First-principles data

[WC] VSnS2Se2, sheet, on the lattice of TaSnS2Se2: N(E) within ~0.2 eV of EF = 0.584 states/eV per atom, spin polarisation in the vicinity of the Fermi level = 63.57 %, largest single-site spin moment (m_max) = 0.846 μ_B
[PBE] PtNi (R-3m): N(E) within ~0.2 eV of EF = 1.420 states/eV per atom, average electron speed at the Fermi level = 3.400 10⁵ m/s, spin polarisation in the vicinity of the Fermi level = -62.98 %, largest single-site spin moment (m_max) = 0.774 μ_B; vs experiment: Ni0.5Pt0.5 (alloy, Fm-3m): ordered moment = 0.28 μB (for Ni, magnetic diffuse neutron scattering)
[LAK] tetragonal RuPbO2Se (P4/mmm), at 15 GPa: N(E) within ~0.2 eV of EF = 0.746 states/eV per atom
[optB86b-vdW] ZrTiSi4 (F222): N(E) within ~0.2 eV of EF = 0.358 states/eV per atom